First-principles data

BaSrSn2Te4 (P2/m) was studied in PET-OMat-S (machine-learned potential), where its formation energy equals -1.0 eV atom⁻¹.

Within r2SCAN+D4, MgAsSe$_{2}$Br (C2/m) is found to have a computed minimum direct energy gap of 1.473 eV.

MoMnIrNi (Pmmm) was studied in GGA-PBEsol (remark: doubtful), where its Poisson's ratio (Hill) equals 0.267, its v$_{L}$ (polycrystal) equals 5.913 km s⁻¹, its polycrystalline shear wave velocity equals 3.333 km s⁻¹ and its elastic Debye temperature θ$_{D}$ equals 473.4 K.

Within PBEsol+DMFT, NiAuSn (I4/mmm) (under uniaxial strain of -1.5% in the [100] direction) is found to have a largest persistent d-electron local moment in the paramagnet of 0.125 μB, a largest unscreened (instantaneous) d-shell local moment of 0.970 μB and a QP mass enhancement of 1.373.

Within GGA-PBEsol, Ca$_{2}$CdP$_{2}$ (P3m1) is found to have a m$_{e}$* of 0.11 m₀.

Within HSE06 hybrid DFT, TaW$_{7}$ (P4/mmm) (remark: without LO-TO splitting) is found to have a highest Γ-point phonon frequency of 225 1/cm.

Within r2SCAN meta-GGA, Nb$_{2}$O$_{5}$ (C2/m) (under uniaxial strain of +0.8% in the [100] direction) (remark: without LO-TO splitting) is found to have a highest Γ-point phonon frequency of 967 1/cm. When unstrained Nb2O5 (N, C2/m) is measured, the highest zone-centre phonon is 995 cm⁻¹ (298 K).

Within HSE06 hybrid DFT, ilmenite-type ZnGeO$_{3}$ (R-3) is found to have a computed bandgap of 4.4 eV.

zinc-blende CdSe was studied in SCAN, where its computed bandgap equals 1.0 eV. In experiments on CdSe (F-43m), the band gap is 1.7 eV (sphalerite, 300 K, direct).

Ca$_{3}$PBr$_{3}$ (Pm-3m) was studied in HSE06 hybrid DFT, where its bulk modulus B$_{0}$ equals 39 GPa.

SnGe$_{6}$Si (P3m1) (P = 0.5 GPa) was studied in PET-MAD-S 1.6 (machine-learned potential), where its V/N equals 24 Å³/atom.

Within PET-MAD-S 1.6 (machine-learned potential), Rb$_{2}$KPdCl$_{2}$F$_{4}$ (I4/m) is found to have a V/N of 22 Å³/atom.

Na2Ga2S3Se (R3m) was studied in r2SCAN meta-GGA, where its computed bandgap equals 0.0 eV.

Cs$_{2}$AuCl (Fm-3m) was studied in HSEsol, where its V/N equals 36 Å³/atom.

Within r2SCAN meta-GGA, Cu$_{2}$PbSeTe$_{2}$ (Cmc2$_{1}$) is found to have an electronic density of states near the Fermi level (within about 0.4 eV) of 0.642 states/eV per atom.

Within SCAN+rVV10, Cd2La2CuAgP4 (Cm) (on the lattice of Mg2La2CuAgP4) is found to have a computed minimum direct energy gap of 0.588 eV.

ZrGa$_{2}$ (P6/mmm) was studied in MACE-MPA-0 (machine-learned potential), where its V/N equals 18 Å³/atom. Experiment gives ZrGa2 (Cmmm) a volume of 17.69 Å³/atom (diffraction).

Within r2SCAN+rVV10, Co4N (Pm-3m) is found to have an electronic density of states near the Fermi level (within about 0.4 eV) of 0.864 states/eV per atom, a near-E$_{F}$ spin polarization of -78.75 % and a maximum spin magnetic moment on a single atom of 2.104 μB. When Co4N (Pm-3m) is measured, the ordered moment is 1.75 μB (film, for Co, 17 K, polarised neutron reflectivity at 0.5 T).

Within HSE06 hybrid DFT, PbGe$_{7}$ (P-4m2) is found to have a bulk modulus B$_{0}$ of 62 GPa.

Ba2Ag5LaSe5S (Cm) (-1% biaxial strain in the (010) plane) was studied in GGA-PBEsol, where its computed minimum direct energy gap equals 1.301 eV.

Within HSE06 hybrid DFT, WNbGe2Si2 (Cm) is found to have a computed bandgap of 0.0 eV.

Within GGA-PBEsol, Sr$_{3}$SSe$_{2}$ (P-3m1) (under uniaxial strain of -0.5% in the [1-100] direction) is found to have a lowest zone-centre optic mode frequency (negative when imaginary) of 80.08 1/cm.

LuAl$_{2}$Si$_{2}$ (P-3m1) was studied in rev-vdW-DF2, where its electronic density of states near the Fermi level (within about 0.2 eV) equals 0.297 states/eV per atom.

Within GGA-PBEsol, In3AlO6 (P-6m2) (+0.8% uniaxial strain along [11-20]) is found to have a strain-induced change in total energy of 0.300 meV/atom and a σ$_{uniaxial}$ (tensile > 0) of 1.150 GPa.

MgZr3N (Pmmm) was studied in GGA-PBEsol, where its lowest zone-centre optic mode frequency (negative when imaginary) equals 132.3 1/cm.

Within r2SCAN+D4, CaO$_{2}$ (C2/c) (under uniaxial strain of +2% in the [010] direction) is found to have a V/N of 12 Å³/atom.

chalcopyrite ZnGeP$_{2}$ (+1.2% isotropic strain within the (001) plane) was studied in GGA-PBEsol, where its strain-induced change in total energy equals 1.974 meV/atom and its mean in-plane stress (negative in compression) equals 1.539 GPa.

Within GGA-PBEsol, PNO (I2$_{1}$2$_{1}$2$_{1}$) (under uniaxial strain of +0.8% in the [100] direction) is found to have a lowest zone-centre optic mode frequency (negative when imaginary) of 212.7 1/cm, an average high-frequency dielectric constant of 3.221 and a mean long-wavelength refractive index of 1.795.

CuCrO$_{2}$ (Cmcm) (under uniaxial strain of +3% in the [100] direction) was studied in r2SCAN meta-GGA, where its highest Γ-point phonon frequency of the simulation cell equals 739.6 1/cm, its maximum spin magnetic moment on a single atom equals 2.562 μB, its strain-induced change in total energy equals 6.516 meV/atom and its σ$_{uniaxial}$ (tensile > 0) equals 6.388 GPa. In the lab, unstrained CuCrO2 (R-3m) shows an ordered moment of 2.8 μB (single crystal, for Cr, 5 K, neutron diffraction).

Within r2SCAN+rVV10, Sr$_{3}$CaBr$_{8}$ (I4/mmm) (under uniaxial strain of +3% in the [001] direction) is found to have a strain-induced change in total energy of 5.609 meV/atom and a σ$_{uniaxial}$ (tensile > 0) of 1.823 GPa.

CsRb$_{3}$TeSe (I2$_{1}$2$_{1}$2$_{1}$) was studied in B3PW91, where its mixing energy relative to CsRb$_{3}$Te$_{2}$ and CsRb$_{3}$Se$_{2}$ in the P-4m2 structure equals 5.863 meV/atom.

Within HSE06 hybrid DFT, Ba$_{2}$ScNbO$_{6}$ (C2/m) (in the unit cell of Sr$_{2}$ScNbO$_{6}$) is found to have a computed bandgap of 4.4 eV.